First-principles data

Q: What does r²SCAN give for Hf substituting for La (site 3 of 5) in La12In3Ga (P4/mmm) (1 in 24)?
A: The lattice parameter along the a axis is 4.987 Å, the c is 20.24 Å, the mean dopant-site bond length (CN = 12) is 3.436 Å and the relative change in volume per atom is -1.684 %.

Q: What does ωB97X give for a niobium dopant on a titanium site (NbTi) in monoclinic BaSrTiSe4 (P2_1/m) (1 in 4)?
A: The theoretical HOMO-LUMO gap is 6.414 eV, the total spin moment per cell is 1 μB and the maximum local spin moment is 0.697 μB.

Q: What does GGA-PBEsol give for a neutral Cu-on-Li antisite in LiSr2CuO4 (P4/mmm) (32-atom cell, from the pure elements)?
A: The formation energy E_f is 1.92 eV.

Q: What does GGA-PBEsol give for cubic SrY2O4 (Fd-3m)?
A: The Voigt-Reuss-Hill Poisson ratio ν_VRH is 0.344, the aggregate compressional wave velocity V_P is 5.997 km s⁻¹, the transverse elastic wave velocity in the polycrystal is 2.928 km s⁻¹ and the Θ_D (elastic) is 385.9 K.
Measurements on SrY2O4 (Pnma) find a longitudinal speed of sound of 6.175 km/s (polycrystal, 99% dense, ultrasonic pulse-echo), a transverse speed of sound of 3.479 km/s (polycrystal, 99% dense, ultrasonic pulse-echo) and a Debye temperature of 471 K (polycrystal, from elastic constants, from room-temperature sound velocities, ultrasonic pulse-echo).